half-Heusler TiIrSb [F-43m, #216] by the RPA on the bulk modulus (on r2SCAN's orbitals) → RPA bulk modulus 172 GPa
Bi2O3 (bismuth oxide) [R3, #146] by r2SCAN meta-GGA → cell volume per atom 19.9 Å^3/atom; vs experimental value: Bi2O3 (P-421c): volume = 16.88 Å³/atom (diffraction)
Ag2TaNbTe5 (silver tantalum niobium telluride) [P3m1, #156] by r2SCAN+rVV10 → formation enthalpy -0.23 eV per atom
chalcopyrite ZnSnAs2 [I-42d] by r2SCAN+rVV10 → formation enthalpy -0.25 eV per atom; vs experimental value: formation enthalpy = -58.6 kJ/mol, or -0.152 eV/atom